{"formula": "Ga3AlP3As", "sg": "Cm, #8", "case": "(010) in-plane biaxial strain of -1.5%", "xc": "GGA-PBEsol", "cell parameter a [Å]": 12.70, "unit-cell parameter b [Å]": 3.924, "lattice constant c [Å]": 6.636, "mass density [g/cm³]": 4.120, "average nearest-neighbor distance [Å]": 2.343, "smallest first-neighbour distance of aluminum [Å]": 2.350}
{"formula": "Y2CoZn4Pb4", "sg": "Pmm2", "case": "+1% biaxial strain in the (010) plane", "xc": "GGA-PBE", "cell parameter a [Å]": 4.482, "unit-cell parameter b [Å]": 4.513, "lattice constant c [Å]": 12.32, "mass density [g/cm³]": 8.842, "average nearest-neighbor distance [Å]": 2.903, "smallest first-neighbour distance of lead [Å]": 2.711}
{"formula": "Hf2ZrTiO8", "sg": "Pmm2", "case": "+3% uniaxial strain along [100]", "xc": "GGA-PBE", "cell parameter a [Å]": 4.084, "unit-cell parameter b [Å]": 3.954, "lattice constant c [Å]": 10.26, "mass density [g/cm³]": 6.255, "average nearest-neighbor distance [Å]": 2.034, "smallest first-neighbour distance of hafnium [Å]": 2.046}
{"formula": "In3Al3N4P2", "sg": "P3m1, #156", "case": "at a pressure of 6 GPa", "xc": "r2SCAN meta-GGA", "cell parameter a [Å]": 3.463, "lattice constant c [Å]": 17.64, "mass density [g/cm³]": 4.927, "average nearest-neighbor distance [Å]": 2.083, "smallest first-neighbour distance of phosphorus [Å]": 2.234, "maximum distance from P to its first-shell neighbors [Å]": 2.394}
{"formula": "Sn2Ge2SSe3", "sg": "Pm, #6", "case": "at a pressure of 3 GPa", "xc": "r²SCAN+rVV10", "cell parameter a [Å]": 4.359, "unit-cell parameter b [Å]": 3.887, "lattice constant c [Å]": 10.86, "mass density [g/cm³]": 5.882, "average nearest-neighbor distance [Å]": 2.570, "smallest first-neighbour distance of tin [Å]": 2.586}
{"formula": "RbCr8O16", "sg": "P-1", "xc": "PBE+U", "cell parameter a [Å]": 5.966, "unit-cell parameter b [Å]": 7.226, "lattice constant c [Å]": 7.228}
{"formula": "NiAs-type PtSn", "sg": "P6_3/mmc, #194", "case": "uniaxial strain ε = -1% along [0001]", "xc": "r2SCAN meta-GGA", "cell parameter a [Å]": 4.153, "lattice constant c [Å]": 5.426, "mass density [g/cm³]": 12.86, "average nearest-neighbor distance [Å]": 2.734, "smallest first-neighbour distance of tin [Å]": 2.755, "maximum distance from Sn to its first-shell neighbors [Å]": 2.755, "measured": "unstrained PtSn (NiAs type (B8), P63/mmc): a = 4.111, c = 5.439 Å (X-ray diffraction); unstrained PtSn (niggliite, nickeline group, P63/mmc): density 13.18 g/cm³"}
{"formula": "ZnIn2SnO6", "sg": "P-6m2, #187", "xc": "GGA-PBE", "cell parameter a [Å]": 3.557, "lattice constant c [Å]": 12.10, "mass density [g/cm³]": 6.382, "average nearest-neighbor distance [Å]": 2.070}
{"formula": "LiLuCr2O6", "sg": "Pmn2_1, #31", "xc": "PBE+U", "cell parameter a [Å]": 7.332, "unit-cell parameter b [Å]": 5.421, "lattice constant c [Å]": 5.091}
{"formula": "VCr2Re9B4", "sg": "Amm2, #38", "xc": "GGA-PBE", "cell parameter a [Å]": 14.28, "unit-cell parameter b [Å]": 2.927, "lattice constant c [Å]": 9.246}
{"formula": "Hf3ZrO8", "sg": "P-4m2, #115", "xc": "GGA-PBEsol", "cell parameter a [Å]": 3.572, "lattice constant c [Å]": 10.29, "mass density [g/cm³]": 9.542, "average nearest-neighbor distance [Å]": 2.074, "smallest first-neighbour distance of zirconium [Å]": 2.074, "maximum distance from Zr to its first-shell neighbors [Å]": 2.074}
{"formula": "monoclinic tungsten diphosphide", "case": "at a pressure of 3 GPa", "xc": "r2SCAN meta-GGA", "cell parameter a [Å]": 8.443, "unit-cell parameter b [Å]": 3.170, "lattice constant c [Å]": 7.448, "mass density [g/cm³]": 9.389, "average nearest-neighbor distance [Å]": 2.373, "smallest first-neighbour distance of phosphorus [Å]": 2.171, "measured": "WP2 (alpha, monoclinic OsGe2-type, C2/m): a = 8.49, b = 3.162, c = 7.456 Å (single crystal, single-crystal X-ray diffraction, on the paper's own axes); WP2 (α, C2/m) at ambient pressure: density 9.3 g/cm³"}